DFT results

AlScP₂ (P3m1) | GW (G0W0@PBE) | calculated energy band gap: 2.57 eV
BaCaHf2O6 (P4/mmm) | MACE-MPA-0 (machine-learned potential) | bulk modulus K: 164 GPa
Pt₃PdO₃Te (Pm) | r2SCAN meta-GGA | calculated energy band gap: 0.00 eV
Al₃Ga₂As₅ (I-4m2), +1.6% biaxial strain in the (001) plane | r2SCAN+D3(BJ) | hole effective mass (harmonic mean over directions): 0.223 m₀ | strain-induced change in total energy: 4.232 meV per atom | mean in-plane stress (negative in compression): 1.845 GPa
AgLi₃F₄ (R-3m) | DFT (PBEsol) | me*: 1.45 m₀
SiGe (Cm) | DFT (PBE) | shortest interatomic distance involving Si: 2.368 Å
cubic TiSrO₃ (Pm-3m) | r2SCAN meta-GGA | modulus of rigidity (Hill average): 122.3 GPa | Young's modulus (Voigt–Reuss–Hill average): 301.8 GPa | elastic modulus C11: 352.2 GPa | elastic modulus C12: 107.9 GPa | elastic modulus C44: 122.3 GPa [observed: shear modulus = 115 GPa, Young's modulus = 285 GPa, C11 = 317.6 GPa (cubic perovskite, single crystal, 295 K), C12 = 102 GPa (cubic perovskite, single crystal, 300 K, resonant ultrasound spectroscopy), C44 = 123.6 GPa (cubic, single crystal)]
BiNbLi₂O₆ (R3), +2.4% biaxial strain in the (0001) plane | MACE-MPA-0 (machine-learned potential) | average volume per atom: 12.9 Å3/atom